Compound, Space group, System, Method, Remark, Computed bandgap energy [eV], lab value
MoPtNi2, I4/mmm, "(100) surface, 5.6 Å film", PBEsol, -, 0.0, -
trigonal Pd₇Ag₂(101̄1), P3̄1m, 10.6 Å thick, HSE06, -, 0.0, -
tetragonal SrCuSeF(100), P4/nmm, 8.0 Å thick, HSE06, -, 2.3, "SrCuSeF (P4/nmm): band gap = 2.8 eV (film, UV-vis-NIR optical transmission)"
NiAs-type palladium monotelluride(101̄0), -, 7.2 Å thick, rev-vdW-DF2, -, 0.0, "bulk PdTe (NiAs type, P63/mmc): band gap = 0 eV (a metal, no gap)"
tetragonal silver chloride(110), P4₂/mnm, 17.5 Å thick, HISS, "doubtful: the cells may differ in a second way, such as a distortion that only some of them made, so their differences needn't come from the stated change", 3.6, "bulk AgCl (rock-salt, Fm-3m): band gap = 3.2 eV (300 K, indirect)"
monoclinic Mg₃La₂Pd₂(100), C2/m, 9.6 Å thick, rev-vdW-DF2, -, 0.0, -
FeCo₂B, -, "(010) thin film, ca. 10 Å thick, outermost cobalt exchanged for manganese", HSEsol, -, 0.0, -
tetragonal Fe₄Pt₄Ni(100), I4/mmm, 16.1 Å thick, HSE06, -, 0.0, -
hexagonal AgGa₃Al, P6₃mc, -, HSE06, -, 0.0, -
orthorhombic IrSbS(010), Pca2₁, 18.1 Å thick, r2SCAN+rVV10, -, 0.4, -
Y3PdZn2, P4/mmm, "(110) surface, 5.0 Å film", HSE06, -, 0.0, -
Zr3Re8Al, P3m1, -, r2SCAN, -, 0.0, -
monoclinic La₃Ga₂Ge₄(001), C2/m, 8.5 Å thick, HSE06, -, 0.0, -
rhombohedral Nb₇Rh₆(101̄1), R3̄m, 4.4 Å thick, HSE06, -, 0.0, -
tetragonal indium phosphide(001), P4₂/mnm, 14.6 Å thick, HISS, -, 1.8, InP (phase not stated): band gap = 1.35 eV (p-type layer)
Pb5CdS6, P-3m1, "(10-10) surface, 7.1 Å film", HISS+SOC, -, 1.5, -
In4P3Sb, -, "(11-20) film, about 11 Å thick ({110} on the underlying cubic axes)", PBEsol, -, 0.7, -
Au₂Cu, -, "(001) thin film, ca. 11 Å thick, outermost gold exchanged for zinc", LDA, -, 0.0, -
monoclinic NaLiZnSe₂(110), C2/m, 7.6 Å thick, HISS, -, 3.5, -
tetragonal Nb₂Mo(001), I4/mmm, 19.4 Å thick, MS-B86bl, -, 0.0, -
orthorhombic Cr₃Au₅, Cmmm, -, PBEsol, not the ground state; doubtful: it relaxed to a cell whose proportions differ from the given one's by over 8%, 0.0, -
orthorhombic Rb₄IBr₃F₄, Amm2, -, PBEsol, -, 2.0, -
HfTiCu, P4/nmm, "(100) surface, 7.6 Å film", PBEsol, -, 0.0, -
monoclinic Fe₃WB₄, Pc, -, r2SCAN, -, 0.0, -